α-VO(HPO4)·2H2O: theory against experiment

### Volume
| source | value | notes |
|---|---|---|
| r2SCAN+U+rVV10 | 8.96 Å³/atom | calculated |
| expt. | 9.51 Å³/atom | diffraction |
| expt. | 9.49 Å³/atom | 293 K, diffraction |